{"formula": "Ruddlesden-Popper caesium tetrachlorocadmate", "observed": "Cs2CdCl4 (Ruddlesden-Popper n=1, I4/mmm): optical gap 4.91 eV (nanostructure, 11 nm, diffuse reflectance UV-vis)", "xc": "hybrid DFT (HSE06)", "calculated electronic band gap [eV]": 4.54}
{"formula": "triclinic Bi(BF₄)F₂", "sg": "P1̄", "xc": "r2SCAN+rVV10", "atomic volume [Å3/atom]": 14.5}
{"formula": "RbLuS2", "sg": "R-3m", "xc": "hybrid DFT (HSE06)", "calculated smallest direct gap [eV]": 4.13}
{"formula": "Pb(PF6)2", "sg": "P-4m2", "xc": "r2SCAN+rVV10", "atomic volume [Å3/atom]": 14.0}
{"formula": "CaMgSn2P4", "sg": "I-4", "xc": "hybrid DFT (HSE06)", "calculated smallest direct gap [eV]": 1.94}
{"formula": "Mg2TlAl", "sg": "Fm-3m", "xc": "DFT (r2SCAN)", "calculated electronic band gap [eV]": 0.00}
{"formula": "Pr3Ga5O12", "sg": "Ia-3d", "case": "U: 5, valence: 3", "xc": "r2SCAN+U, with Pr³⁺ and U = 5 eV", "r2SCAN+U energy of the highest occupied 4f state [eV]": -0.6, "r2SCAN+U energy of the lowest unoccupied 4f state [eV]": 5.3}
{"formula": "cubic LiCa₂MnH₆", "sg": "Fm3̄m", "xc": "DFT (r2SCAN)", "net spin moment [Bohr magnetons per atom]": 0.00}
{"formula": "monoclinic Cs₂K₂Nb₄S₁₁", "sg": "C2", "xc": "r2SCANh", "net spin moment [Bohr magnetons per atom]": 0.00}
{"formula": "triclinic RbWOCl₅", "sg": "P1", "xc": "r2SCAN+rVV10", "atomic volume [Å3/atom]": 25.2}
{"formula": "Na3As-type trilithium phosphide", "observed": "volume 14.63 Å³/atom (167 K, diffraction)", "xc": "r2SCAN+rVV10", "atomic volume [Å3/atom]": 14.5}
{"formula": "hexagonal Rb₃AgO", "sg": "P6₃/mmc", "xc": "hybrid DFT (HSE06)", "calculated electronic band gap [eV]": 1.92}
{"formula": "tetragonal K₂MgPd₂", "sg": "P4/nmm", "xc": "DFT (r2SCAN)", "atomic volume [Å3/atom]": 35.0}
{"formula": "Cs2Re2S5", "sg": "R-3c", "xc": "an independent-particle absorption spectrum (r2SCAN+rVV10, shifted to HSE06's gap)", "589 nm birefringence": 0.078, "refractive index at 589 nm": 2.71, "calculated absorption onset relative to the band gap [eV]": 0.11}
{"formula": "monoclinic CsLiWO₄ (lithium cesium tungstate)", "sg": "Cc", "xc": "DFT (r2SCAN)", "atomic volume [Å3/atom]": 20.5}
{"formula": "sulvanite Cu3NbTe4", "sg": "P-43m", "xc": "r2SCAN with spin-orbit coupling", "ΔE_valley (VBM, r2SCAN) [meV]": 0.000}